Simulation summary

formula & space group & experiment & functional & bulk modulus [GPa] \\
\hline
CaB$_6$ (calcium hexaboride) & Pm$\bar{3}$m & bulk modulus = 170 GPa (powder, synchrotron XRD in a diamond anvil cell at room temperature) & PBEsol & 154 \\
Gd$_3$Ga$_5$O$_{12}$ garnet & - & bulk modulus = 169 GPa (X-ray diffraction in a diamond-anvil cell to 10.2 GPa) & PBE & 151 \\
filled skutterudite Ru$_4$LaP$_{12}$ & - & bulk modulus = 172 GPa (powder, high-pressure synchrotron XRD) & BEEF-vdW & 156 \\
Ta4AlC3 & P63/mmc & bulk modulus = 261 GPa (powder, anvil cell compression) & B3LYP & 240 \\
monoclinic zirconia & P2$_1$/c & bulk modulus = 159 GPa (powder, 298 K, synchrotron X-ray diffraction under hydrostatic pressure) & revTPSS, Reuss's bound, as under hydrostatic pressure & 142 \\
CoFe2O4 & Imma & CoFe2O4 (Fd-3m): bulk modulus = 185.7 GPa & HSEsol & 209 \\
diamond-cubic germanium & - & bulk modulus = 75 GPa (diamond, single crystal, adiabatic) & r2SCAN+D4 & 73 \\
magnesium metasilicate ilmenite & - & bulk modulus = 212 GPa (ilmenite, Brillouin scattering) & r2SCAN & 214 \\
chalcopyrite cadmium tin arsenide & - & - & vdW-DF2 & 37 \\
L12 Rh$_3$Nb & - & - & vdW-DF2 & 202 \\
cubic perovskite rubidium calcium fluoride & - & bulk modulus = 50.33 GPa (cubic perovskite, 298 K, adiabatic, from single-crystal elastic constants, ultrasonic pulse) & r2SCAN+D3 & 57 \\
alpha-bismuth triborate & C2 & bulk modulus = 38 GPa (high-pressure powder XRD) & PBE0 & 52 \\
delafossite cuprous chromite & - & bulk modulus = 156.7 GPa (powder, high-pressure X-ray diffraction) & PBEsol & 159 \\
ZnSO4·7H2O & P212121 & - & r2SCAN & 27 \\
perovskite calcium stannate & - & bulk modulus = 167.2 GPa (powder, ultrasonic interferometry) & r2SCAN0 & 182 \\
wurtzite zinc sulfide & - & bulk modulus = 76 GPa (single crystal) & revPBE+D3 & 78 \\
alpha-NiS & P63/mmc & bulk modulus = 156 GPa (NiAs type, diamond-anvil powder XRD) & HSEsol & 120 \\
spinel CdCr2Se4 & Fd-3m & bulk modulus = 81 GPa (powder, 300 K, synchrotron XRD in helium) & r2SCAN+D4 & 76 \\
alpha-beryllium hydride & Ibam & - & OFR2, Reuss's bound, as under hydrostatic pressure & 26 \\
rocksalt silver bromide & - & bulk modulus = 40.6 GPa (rock salt, single crystal, from stiffness constants) & r2SCAN & 45 \\
MnB$_4$ (manganese tetraboride) & P2$_1$/c & bulk modulus = 254 GPa (monoclinic, Peierls-distorted, synchrotron powder X-ray diffraction in diamond anvil cell) & r2SCANh & 286 \\
rocksalt ytterbium monosulfide & Fm$\bar{3}$m & bulk modulus = 72 GPa & vdW-DF2 & 54 \\
rocksalt barium sulfide & - & bulk modulus = 55.6 GPa & rVV10 & 46 \\
MnP-type cobalt monophosphide & - & - & rVV10 & 175 \\